With DD-r2SCANH, we obtain for a neutral Cr vacancy in BaCr2O8Zn (space group No. 148) (simulation box of 36 atoms) a calculated widest band gap in the vicinity of the Fermi level of 4.303 eV, a calculated energy separation between the highest filled and lowest empty states of 4.303 eV, a total spin moment per cell of 6 Bohr magnetons and a largest local magnetic moment (spin contribution) of 1.563 Bohr magnetons.

Calculations on a neutral S vacancy in Cd5S2Se3 (space group I-4m2) (30-atom cell) with PBEsol0 yield a calculated widest band gap in the vicinity of the Fermi level of 2.293 eV and a calculated energy separation between the highest filled and lowest empty states of 2.293 eV.

With DD-RSH-CAM, we obtain for a Be atom occupying a Zn lattice site in TeZn (1 out of 16) a calculated widest band gap in the vicinity of the Fermi level of 2.665 eV and a calculated energy separation between the highest filled and lowest empty states of 2.665 eV. In experiments on undoped TeZn (F-43m), the band gap is 2.26 eV.

Calculations on Ga2Mg3N8Si3 (space group No. 81) with r2SCAN+D3(BJ)-ATM yield a calculated widest band gap in the vicinity of the Fermi level of 3.445 eV and a calculated energy separation between the highest filled and lowest empty states of 3.445 eV.

Calculations on a Bi atom occupying a Sn lattice site in O6Pb3Sn (space group No. 148) (1 out of 4) with PBEsol yield a calculated widest band gap in the vicinity of the Fermi level of 0.458 eV and a calculated energy separation between the highest filled and lowest empty states of 0.000 eV.

Calculations on a Ge atom occupying a P lattice site in N12OP6Zn4 (space group No. 217) (1 out of 12) with DD-r2SCANH yield a calculated widest band gap in the vicinity of the Fermi level of 4.398 eV, a calculated energy separation between the highest filled and lowest empty states of 0.000 eV, a total spin moment per cell of 1 Bohr magnetons and a largest local magnetic moment (spin contribution) of 0.106 Bohr magnetons.

With DD-RSH-CAM, we obtain for a neutral Br vacancy (site 2 of 3) in Br5K2Li3 (space group No. 12) (simulation box of 30 atoms) a calculated widest band gap in the vicinity of the Fermi level of 4.312 eV, a calculated energy separation between the highest filled and lowest empty states of 2.259 eV, a total spin moment per cell of 1 Bohr magnetons and a largest local magnetic moment (spin contribution) of 0.019 Bohr magnetons.

Calculations on Ga2S2Se (space group No. 109) with HISS yield a calculated widest band gap in the vicinity of the Fermi level of 3.972 eV and a calculated energy separation between the highest filled and lowest empty states of 3.972 eV.

With HSE06, we obtain for a neutral S vacancy (site 7 of 8) in Hg3S8Zn5 (space group No. 6) (simulation box of 32 atoms) a calculated widest band gap in the vicinity of the Fermi level of 2.093 eV and a calculated energy separation between the highest filled and lowest empty states of 2.093 eV.

Calculations on a Sb atom occupying a P lattice site in Al5As5GaP (space group No. 25) (1 out of 4) with evGW0@r2SCAN yield a calculated widest band gap in the vicinity of the Fermi level of 1.802 eV and a calculated energy separation between the highest filled and lowest empty states of 1.802 eV.

With HSE06, we obtain for neutral antisite Ba on the Ti sublattice in Ba2O6TiZr (space group No. 225) (simulation box of 40 atoms) a calculated widest band gap in the vicinity of the Fermi level of 3.878 eV and a calculated energy separation between the highest filled and lowest empty states of 3.878 eV. In experiments on undoped Ba2O6TiZr (alloy, Pm-3m), the band gap is 3.3 eV (diffuse reflectance).

Calculations on a N atom occupying an O lattice site (5-fold site) in CrNbO6Sr2 (space group No. 12) (1 out of 18) with HSE06 (remark: not the ground state; doubtful) yield a calculated widest band gap in the vicinity of the Fermi level of 1.366 eV. When undoped CrNbO6Sr2 (Fm-3m) is measured, the band gap is 2.36 eV (diffuse reflectance).